Benchmark for body-centered cubic Rb

Bulk modulus: calculated: r²SCAN+rVV10 2.81 GPa; DFT (r2SCAN) 2.65 GPa; DFT-PBE 2.78 GPa; WC 6.95 GPa; vdW-DF 6.62 GPa; r²SCAN+D3(BJ) 2.89 GPa; PET-OMat-S (machine-learned potential) 3.83 GPa; DFT-PBEsol 2.96 GPa; DFT (LDA) 3.6 GPa; PBEsol+D3 3.52 GPa; r²SCAN+D3(BJ)+SOC 2.8 GPa; revPBE 2.37 GPa; PBE+D3(BJ) 3.17 GPa; optB88-vdW 6.69 GPa | lab: 2.5 GPa (bcc); 2.6 GPa (cubic, 298 K); 2.66 GPa (298 K, isothermal); 3.06 GPa
C12: calculated: WC 5.77 GPa; DFT-PBE 2.72 GPa; revPBE 2.23 GPa; DFT (LDA) 3.53 GPa; AM05 2.54 GPa; r²SCAN+rVV10 2.51 GPa; rev-vdW-DF2 4.45 GPa; PBEsol+D3 3.17 GPa; DFT (r2SCAN) 2.4 GPa; PET-OMAD-S (machine-learned potential) 4.27 GPa; r²SCAN+D3(BJ)+SOC 2.52 GPa; PET-MAD-S 1.6 (machine-learned potential) 2.59 GPa; optB88-vdW 6.4 GPa; DFT-PBEsol 2.82 GPa | lab: 2.44 GPa (bcc)
Poisson's ratio: calculated: PBE+D4 0.354; DFT (r2SCAN) 0.332; r²SCAN+D3(BJ)+SOC 0.333; rev-vdW-DF2 0.401; optB88-vdW 0.353; r²SCAN+rVV10 0.334; vdW-DF 0.371; PBEsol+D3 0.332; PET-OMat-S (machine-learned potential) 0.426; DFT-PBEsol 0.357; DFT (LDA) 0.354; revPBE 0.348 | lab: 0.3 (bcc, 298 K); 0.292 (bcc)
C11: calculated: r²SCAN+rVV10 3.41 GPa; DFT (r2SCAN) 3.1 GPa; r²SCAN+D3(BJ)+SOC 3.36 GPa; PBE+D4 3.55 GPa; optB88-vdW 8.54 GPa; vdW-DF 7.51 GPa; PET-OMAD-S (machine-learned potential) 4.36 GPa; DFT (LDA) 3.87 GPa; PBEsol+D3 4.22 GPa; DFT-PBE 3 GPa; DFT-PBEsol 3.34 GPa; PET-MAD-S 1.6 (machine-learned potential) 2.56 GPa; AM05 3.01 GPa; revPBE 2.65 GPa | lab: 2.96 GPa (bcc); 2.89 GPa (single crystal, 298 K); 3 GPa (bcc, 298 K); 3.42 GPa (6 K)
Young's modulus: calculated: PBEsol+D3 3.55 GPa; PBE+D4 2.74 GPa; AM05 2.49 GPa; vdW-DF 5.12 GPa; DFT (r2SCAN) 2.5 GPa; rev-vdW-DF2 2.76 GPa; optB88-vdW 6.29 GPa; DFT-PBEsol 2.56 GPa; revPBE 2.16 GPa; r²SCAN+rVV10 2.8 GPa; WC 7.78 GPa; PET-OMat-S (machine-learned potential) 1.58 GPa; DFT (LDA) 2.62 GPa; r²SCAN+D3(BJ)+SOC 2.81 GPa | lab: 2.35 GPa (bcc); 2.4 GPa
Resistivity at 300 K: calculated: DFT-PBEsol 13.72 μΩ cm; DFT (r2SCAN) 4.95 μΩ cm | lab: 12.5 μΩ cm (DC); 12 μΩ cm (291 K)